First-principles data

When Y$_5$LiIn$_4$ in P4/mmm is calculated with GGA-PBEsol, the mean density of states in a window of roughly ±0.2 eV centred on E$_F$ is 0.683 states/eV per atom.
When VFe$_2$Sn$_3$ in Cmmm is calculated with TM, the mean density of states in a window of roughly ±0.2 eV centred on E$_F$ is 0.689 states/eV per atom, the spin polarization around the Fermi energy is 12.13 % and the largest single-site spin moment (m$_{max}$) is 2.180 μ_B.
When Ti2CN in C2/m (-3% uniaxial strain along [100]) is calculated with r²SCAN, the mean density of states in a window of roughly ±0.2 eV centred on E$_F$ is 0.299 states/eV per atom, the E(ε) − E(0) is 14.12 meV/atom and the σ$_{uniaxial}$ (tensile > 0) is -15.24 GPa.
When wurtzite gallium(III) phosphide in P6$_3$mc (pressure: 6 GPa) is calculated with GLLB-SC, the electron band mass is 0.32 m0. When GaP (F-43m) is measured, the electron mass is 0.25 m_e (n-type, cyclotron mass, B along [100], pulsed-field cyclotron resonance).
When SrY$_2$S$_3$ in P-3m1 (P-3m1 (form 2) before relaxation) is calculated with PET-OMat-S (machine-learned potential), the V/N is 23.0 Å³/atom.
When RbCdSbCl$_6$ in P312 ((0001) biaxial strain, ε = +2.4%) is calculated with r²SCAN, the E(ε) − E(0) is 3.444 meV/atom and the mean in-plane stress σ$_∥$ (positive = tensile) is 0.738 GPa.
When Sr$_2$BiTaO$_6$ in C2/m is calculated with DFT-LDA (remark: doubtful: it includes the strain energy of another functional's geometry), the E$_f$ is -2.87 eV per atom.
When triuranium silicide (U$_3$Si) in I4/mmm (relaxed from Fmmm) is calculated with PBEsol+SOC (remark: doubtful: it includes the strain energy of another functional's geometry), the E$_f$ is -0.25 eV per atom. Experimentally, U3Si (I4/mcm) has a formation enthalpy of -100 kJ/mol (fluorine bomb calorimetry).
We ran rev-vdW-DF2 on Zr4O4TeS3 in I4mm (remark: doubtful) and found that its electron band mass is 0.42 m0.
We ran MACE-MPA-0 (machine-learned potential) on Pr$_2$Ti$_2$O$_5$S$_2$ in I4/mmm and found that its E$_f$ is -2.99 eV per atom.
When ScPt$_2$Si$_2$ in I4/mmm is calculated with MACE-MPA-0 (machine-learned potential), the lowest Γ-point phonon frequency excluding acoustic modes (imaginary reported as negative) is 46.56 cm^-1.
When orthorhombic lanthanum tantalate (shear strain of +1.5% between the [001] and [100] directions) is calculated with GGA-PBEsol, the electron band mass is 1.47 m0.
We ran MVS on Sb$_2$S$_2$Se in Immm and found that its median optical transition energy is 2.185 eV.
When RbMnS$_2$ in I-4m2 is calculated with HSE (remark: not the ground state), the mean density of states in a window of roughly ±0.2 eV centred on E$_F$ is 0.294 states/eV per atom, the spin polarization around the Fermi energy is 100 % and the largest single-site spin moment (m$_{max}$) is 4.072 μ_B.
We ran MACE-MPA-0 (machine-learned potential) on Ti$_2$InN in R3m and found that its V/N is 14.6 Å³/atom.
We ran GGA-PBEsol on Mg$_3$Al$_3$Si$_2$TaO$_{14}$ in P321 (remark: without LO-TO splitting) and found that its highest phonon wavenumber at q = 0 (without LO–TO splitting) is 986 cm^-1.
When Zr$_2$PdSi$_2$ in Immm (pressure: 3 GPa) is calculated with GGA-PBEsol, the V/N is 16.4 Å³/atom.
We ran PBEsol+DMFT on Sr$_2$LaFe$_3$O$_9$ in P-3m1 and found that its largest long-lived d-shell local moment in the paramagnetic state is 3.985 μ_B and its maximum instantaneous local moment of a d shell is 4.112 μ_B.
We ran OFR2 on Cu2PbAs2 in I-42d (remark: doubtful: it includes the strain energy of another functional's geometry) and found that its E$_f$ is 0.20 eV per atom.
We ran HSE on GeSc2S4 in C2/m (on the lattice of GeIn2S4) and found that its computed E$_g$ is 1.36 eV.
When Au$_2$RuBr$_6$ in R-3 is calculated with r²SCAN+rVV10, the ρ$_{calc}$ is 7.059 g/cm3, the average distance from each atom to its closest neighbor is 2.557 Å, the lattice parameter a is 6.837 Å, the lattice constant c is 16.99 Å and the average nearest-neighbor distance at the 6-coordinate Au site is 2.787 Å.
We ran r²SCAN+D3(BJ) on CaCu3O4 in Cmmm (-0.5% uniaxial strain along [010]) and found that its magnetization M is 0.12 Bohr magnetons per atom.
We ran PET-OMat-S (machine-learned potential) on InTi$_3$Bi$_5$ in P6/mmm and found that its E$_f$ is -0.10 eV per atom.
We ran MACE-MPA-0 (machine-learned potential) on CsRb$_3$Gd$_4$S$_8$ in R-3m (remark: without LO-TO splitting) and found that its highest phonon wavenumber at q = 0 (without LO–TO splitting) is 263 cm^-1.